DFT results

Formula & Space group & System & Theory & Remark & Result & observed \\
\hline
monoclinic PdPtB & Cm & - & r2SCAN+rVV10 & doubtful: it includes the strain energy of another functional's geometry & E$_{form}$ -0.29 eV atom⁻¹ & - \\
trigonal CsMnFeCl$_{6}$ & P-31m & - & MACE-MPA-0 (machine-learned potential) & - & E$_{form}$ -1.29 eV atom⁻¹ & - \\
beta-Cr$_{2}$N & P-31m & -1.6% uniaxial strain along [0001] & DFT-r2SCAN & - & theoretical bandgap energy 0.00 eV & unstrained Cr2N (P-31m): band gap = 0 eV (metallic, no gap) \\
tetragonal Ta$_{5}$RuGe$_{2}$ & P-4m2 & - & DFT-PBEsol & without LO-TO splitting & ω$_{max}$(Γ) 261 cm^-1 & - \\
orthorhombic BaCuSO & Pmmm & -1.5% uniaxial strain along [001] & MACE-MPA-0 (machine-learned potential) & - & atomic volume 20.7 Å³/atom & - \\
tetragonal Co$_{3}$InSn$_{2}$ & P4mm & - & SCAN+rVV10 & doubtful: it includes the strain energy of another functional's geometry & E$_{form}$ 0.15 eV atom⁻¹ & - \\
orthorhombic Ta$_{3}$B$_{4}$ & Immm & +2.4% biaxial strain in the (001) plane & DFT-PBEsol & - & atomic volume 10.6 Å³/atom & unstrained Ta3B4 (Immm): volume = 10.30 Å³/atom (diffraction) \\
monoclinic SbAsTe$_{3}$ & Pm & Pm order with 50% unlike pairs & DFT (LDA) & doubtful: it includes the strain energy of another functional's geometry & total energy with respect to the P21/m-ordered phase 0.147 meV atom⁻¹ & - \\
hexagonal KSrSiO$_{3}$F & P-6m2 & on the lattice of KSrCO3F & B3LYP & - & theoretical bandgap energy 4.81 eV & - \\
orthorhombic Ca$_{3}$SiO & Imma & -3% biaxial strain in the (010) plane & DFT-r2SCAN & - & theoretical bandgap energy 0.00 eV & unstrained Ca3SiO (Imma): band gap = 0.87 eV (powder, diffuse reflectance) \\
AgAlO2 & Pna21 & +1.5% uniaxial strain along [010] & DFT-PBEsol & - & median of the energy distribution of optical transitions 6.950 eV; E$_{strained}$ − E$_{unstrained}$ 0.824 meV atom⁻¹; σ$_{uniaxial}$ (tensile > 0) 1.441 GPa & - \\
MgSc2Se2S2 & C2 & - & MACE-MPA-0+D3(BJ) (machine-learned potential) & - & E$_{form}$ -1.50 eV atom⁻¹ & - \\
monoclinic SnGe$_{2}$Br$_{6}$ & C2/m & - & r2SCAN+rVV10 & - & crystal density 4.443 g/cc; ⟨d$_{NN}$⟩ 2.820 Å; lattice parameter along the a axis 17.27 Å; unit cell dimension b 4.079 Å; unit-cell parameter c 8.017 Å; angle between the a and c axes of the conventional cell 100.3 degrees & - \\
triclinic C$_{14}$H$_{16}$Sb$_{2}$S$_{6}$ & P-1 & at 4 GPa & MGGAC & - & theoretical E$_{g}$ (direct) 0.770 eV & - \\
V15Fe & Cmmm & at 16 GPa & PET-MAD-S 1.6 (machine-learned potential) & - & atomic volume 11.9 Å³/atom & - \\
orthorhombic CdV$_{2}$O$_{6}$ & Amm2 & - & DFT-r2SCAN & - & theoretical E$_{g}$ (direct) 2.078 eV & - \\
distorted-rutile NbO$_{2}$ & I4$_{1}$/a & +1% biaxial strain in the (001) plane, other dimensions held & DFT-PBEsol & without LO-TO splitting & ω$_{max}$(Γ) 724 cm^-1 & - \\
MgSc2HfO & P4/mmm & - & vdW-DF-C09 & doubtful: it includes the strain energy of another functional's geometry & E$_{form}$ -1.28 eV atom⁻¹ & - \\
trigonal CaCd$_{2}$AsSb & P3m1 & - & PET-OMat-S (machine-learned potential) & - & C$_{44}$ 18.44 GPa; VRH Poisson's ratio 0.282; longitudinal sound speed in the polycrystalline material 3.587 km/s; transverse acoustic velocity v$_{T}$ in polycrystalline form 1.977 km/s; Debye temperature (elastic) 218.3 K & - \\
trigonal Zr$_{4}$S$_{5}$Se$_{2}$Te & P3m1 & at 6 GPa & r2SCAN+D3(BJ) & - & theoretical bandgap energy 0.00 eV & - \\
tetragonal Ti$_{2}$Co$_{8}$Zn$_{3}$InGa$_{2}$ & I4/mmm & - & DFT (LDA) & doubtful: it includes the strain energy of another functional's geometry & E$_{form}$ -0.30 eV atom⁻¹ & - \\
L12 Pt$_{3}$Sn & Pm-3m & - & DFT-r2SCAN & - & atomic volume 16.3 Å³/atom & volume = 16.00 Å³/atom (diffraction) \\
hexagonal Co$_{2}$Al$_{5}$ & P6$_{3}$/mmc & +0.8% biaxial strain in the (11-20) plane & EAM (force field) & doubtful: the cells may differ in a second way, such as a distortion that only some of them made, so their differences needn't come from the stated change & E$_{strained}$ − E$_{unstrained}$ -4.797 meV atom⁻¹; direction-averaged in-plane stress σ$_{ip}$ (positive for tension) -2.711 GPa & - \\
monoclinic NiCl$_{2}$ & P2$_{1}$/c & - & r2SCAN+rVV10 & - & theoretical bandgap energy 0.37 eV & NiCl2 (R-3m): band gap = 4.7 eV \\